DFT results

compound & symmetry & system & theory & remark & highest zone-center phonon frequency [cm-1] & experiment \\
\hline
BiAuH$_{2}$F$_{2}$ & R3m & - & SevenNet-0+D3(BJ) (machine-learned potential) & without LO-TO splitting & 1227 & - \\
BiSbSe$_{3}$ & - & 2D sheet & PET-OMat-S (machine-learned potential) & without LO-TO splitting & 193 & - \\
ZrNCl & - & sheet, +1.5% uniaxial strain in its plane, at right angles to a shortest lattice vector & SevenNet-0 (machine-learned potential) & without LO-TO splitting & 531 & - \\
B2 NbRu & - & - & revPBE & without LO-TO splitting & 125 & - \\
HgMgSeTe & P4/mmm & - & DFT-LDA & doubtful; without LO-TO splitting & 226 & - \\
In$_{2}$NP & P3m1 & - & DFT-LDA & without LO-TO splitting & 502 & - \\
AgCuCl$_{2}$ & P3m1 & (0001) in-plane biaxial strain of +3.6%, no out-of-plane cell relaxation & AM05 & without LO-TO splitting & 220 & - \\
ordered Sn$_{0.2}$Ge$_{0.8}$Se & R3m & - & PET-OMat-S (machine-learned potential) & without LO-TO splitting & 207 & - \\
half-Heusler TiPtGe & - & +2.4% axial strain in the [001] direction & LAK & without LO-TO splitting & 250 & - \\
rocksalt CrN & Fm-3m & - & MACE-MPA-0 (machine-learned potential) & not the ground state; without LO-TO splitting & 223 & CrN (Fm-3m): highest zone-centre phonon 403 cm⁻¹ (film, 300 K, far-infrared ellipsometry) \\
Sb$_{2}$S$_{3}$ & R-3m & (0001) biaxial strain, ε = -0.75% & PBE+D3(BJ) & without LO-TO splitting & 294 & - \\
WS$_{2}$ & - & 2D sheet & GFN1-xTB (tight binding) & without LO-TO splitting & 450 & - \\
rutile SnO$_{2}$ & P4$_{2}$/mnm & - & DFT-LDA & without LO-TO splitting & 746 & highest zone-centre phonon 773 cm⁻¹ (rutile (cassiterite), Raman) \\
rhombohedral graphite (C) & R-3m & -2% biaxial strain in the (0001) plane & DFT-LDA & without LO-TO splitting & 1725 & unstrained C (diamond, Fd-3m): highest zone-centre phonon 1333 cm⁻¹ (single crystal, confocal micro-Raman) \\
cubic perovskite CaSnO$_{3}$ & Pm-3m & - & DFT (PBEsol) & without LO-TO splitting & 742 & - \\
ordered Ge$_{0.25}$Si$_{0.75}$ & P3m1 & +1.6% axial strain in the [0001] direction & DFT (PBEsol) & without LO-TO splitting & 485 & Ge0.25Si0.75 (diamond-type random alloy, Fd-3m): highest zone-centre phonon 502 cm⁻¹ (film, 300 K, Raman scattering) \\
Mg2ReB6 & P6/mmm & - & PET-OMat-S (machine-learned potential) & without LO-TO splitting & 819 & - \\
hexagonal TaB$_{2}$ & - & (0001) in-plane biaxial strain of +1.5%, no out-of-plane cell relaxation & DFT (PBEsol) & without LO-TO splitting & 758 & - \\
BN & Fmm2 & (010) biaxial strain, ε = +1.5% & rev-vdW-DF2 & without LO-TO splitting & 1266 & unstrained BN (hexagonal, AA' stacking, P63/mmc): highest zone-centre phonon 1366 cm⁻¹ (Raman spectroscopy) \\
VTa$_{3}$Si$_{4}$ & Pmmm & - & PET-OMat-S (machine-learned potential) & without LO-TO splitting & 401 & - \\
ordered Ge$_{0.375}$Si$_{0.625}$ & Pmm2 & - & DFT (PBEsol) & without LO-TO splitting & 475 & - \\
TiAl & P-6m2 & (0001) biaxial strain, ε = -1% & DFT (PBEsol) & without LO-TO splitting & 343 & - \\
GaBN$_{2}$ & R3m & - & PET-OMat-S (machine-learned potential) & without LO-TO splitting & 1051 & - \\
rutile TiO$_{2}$ & P4$_{2}$/mnm & (001) biaxial strain, ε = +1% & r2SCAN meta-GGA & without LO-TO splitting & 794 & unstrained TiO2 (rutile, P42/mnm): highest zone-centre phonon 826 cm⁻¹ (B2g, highest Raman-active mode) \\
ε-TiH$_{2}$ & - & (001) biaxial strain, ε = -0.8% & PET-OMAD-S (machine-learned potential) & without LO-TO splitting & 1329 & - \\
Li$_{3}$PO$_{4}$ & I4/mmm & - & SevenNet-0 (machine-learned potential) & without LO-TO splitting & 873 & Li3PO4 (Pnma): highest zone-centre phonon 1153 cm⁻¹ (powder, infrared absorption) \\
ScInN2 & P4/mmm & -1.5% uniaxial strain along [100], other dimensions held & DFT (PBEsol) & without LO-TO splitting & 510 & - \\
ordered Sn$_{0.5}$Ge$_{0.5}$O$_{2}$ & Cmmm & +2.4% axial strain in the [010] direction & PET-OMat-S (machine-learned potential) & without LO-TO splitting & 713 & - \\
In$_{2}$GaSc$_{2}$Sb$_{5}$ & Imm2 & - & MACE-MPA-0 (machine-learned potential) & without LO-TO splitting & 187 & - \\
BaSe$_{3}$ & P-42$_{1}$m & - & DFT (PBEsol) & without LO-TO splitting & 243 & - \\
WAl3 & I4/mmm & - & DFT (PBEsol) & without LO-TO splitting & 374 & - \\
Al$_{3}$BAs$_{4}$ & P-43m & - & r2SCAN+D4 & without LO-TO splitting & 527 & - \\